| Compound | Space group | Functional | Result | lab value |
|---|---|---|---|---|
| Tl2Hg3S4 | C2/c | revPBE+D3 | lattice parameter a 11.432 Å; lattice constant b 6.773 Å; lattice parameter c 12.917 Å; β 114.98 deg | - |
| uranium diboride | P6/mmm | optB88-vdW | lattice parameter a 3.091 Å; lattice parameter c 4.057 Å | a = 3.136, c = 3.988 Å (AlB2 type) |
| C15 LaRh2 | Fd-3m | revTPSS | lattice parameter a 7.595 Å | a = 7.628 Å (diffraction) |
| Si2ON2 | Cmc21 | r²SCAN | lattice parameter a 8.885 Å; lattice constant b 5.501 Å; lattice parameter c 4.856 Å | a = 8.871, b = 5.491, c = 4.85 Å (diffraction, on the paper's own axes) |
| rock-salt ytterbium arsenide | - | vdW-DF2 | lattice parameter a 5.986 Å | a = 5.698 Å (NaCl type) |
| BiMn2O5 | Pbam | GGA-PBEsol | lattice parameter a 7.428 Å; lattice constant b 8.534 Å; lattice parameter c 5.687 Å | a = 7.54, b = 8.534, c = 5.766 Å (diffraction, on the paper's own axes) |
| LuCo3 | R-3m | r2SCANh | lattice parameter a 5.049 Å; lattice parameter c 23.491 Å | a = 4.955, c = 24.101 Å (PuNi3 type, X-ray diffraction) |
| BaAl4Se7 | Pc | rev-vdW-DF2 | lattice parameter a 7.672 Å; lattice constant b 6.540 Å; lattice parameter c 14.719 Å; β 121.22 deg | - |
| β-silicon carbide | - | HSE | lattice parameter a 4.349 Å | a = 4.36 Å (3C, 300 K) |
| delta-Er2S3 | P21/m | r2SCAN+D3 | lattice parameter a 10.037 Å; lattice constant b 3.953 Å; lattice parameter c 17.390 Å; β 98.65 deg | - |
| NaSc(SeO3)2 | Pnma | optB88-vdW | lattice parameter a 12.708 Å; lattice constant b 5.544 Å; lattice parameter c 8.181 Å | a = 12.807, b = 5.465, c = 8.141 Å (298 K, diffraction, on the paper's own axes) |
| Li2In2GeS6 | Cc | HSE | lattice parameter a 12.318 Å; lattice constant b 7.190 Å; lattice parameter c 12.253 Å; β 109.94 deg | a = 12.165, b = 7.084, c = 12.131 Å (single crystal, 296 K, single-crystal diffraction, on the paper's own axes) |
| Zn3In2S6 | P3m1 | PBE+D3 | lattice parameter a 3.863 Å; lattice parameter c 18.154 Å | a = 3.87, c = 18.9 Å (X-ray diffraction) |
| zinc-blende AlAs | F-43m | MS2 | lattice parameter a 5.664 Å | a = 5.661 Å (zincblende, 298 K) |
| LaRu4Sb12 | Im-3 | r2SCAN+D3 | lattice parameter a 9.286 Å | a = 9.278 Å (filled skutterudite, high-pressure synthesis) |
| mercury(II) fluoride | Fm-3m | r²SCAN | lattice parameter a 5.547 Å | a = 5.54 Å (fluorite type) |
| manganese phosphorus triselenide | R-3 | MS2 | lattice parameter a 6.358 Å; lattice parameter c 21.317 Å | a = 6.38 Å |
| kagome-staircase nickel orthovanadate | - | PBE+U | lattice parameter a 6.037 Å; lattice constant b 11.561 Å; lattice parameter c 8.372 Å | a = 5.906, b = 11.38, c = 8.24 Å (diffraction, on the paper's own axes) |
| MoPt2-type VPt2 | Immm | BLYP | lattice parameter a 2.790 Å; lattice constant b 3.857 Å; lattice parameter c 8.631 Å | a = 2.724 Å (X-ray powder diffraction, on the paper's own axes) |
| cesium hydroxide | Cmc21 | HSE | lattice parameter a 4.398 Å; lattice constant b 11.678 Å; lattice parameter c 4.512 Å | - |
| lithium cesium sulfate | Pnma | r²SCAN | lattice parameter a 8.661 Å; lattice constant b 5.458 Å; lattice parameter c 9.562 Å | a = 8.809, b = 5.449, c = 9.444 Å (diffraction, on the paper's own axes) |
| cerussite (PbCO3) | Pnma | HSE | lattice parameter a 6.234 Å; lattice constant b 5.186 Å; lattice parameter c 8.494 Å | a = 6.141, b = 5.179, c = 8.492 Å (diffraction, on the paper's own axes) |
| copper | - | GGA-PBEsol | lattice parameter a 3.563 Å | a = 3.61 Å (fcc, 298 K) |
| TlTaS3 | Pnma | BEEF-vdW | lattice parameter a 9.543 Å; lattice constant b 3.543 Å; lattice parameter c 14.755 Å | a = 9.228, b = 3.503, c = 14.209 Å (diffraction, on the paper's own axes) |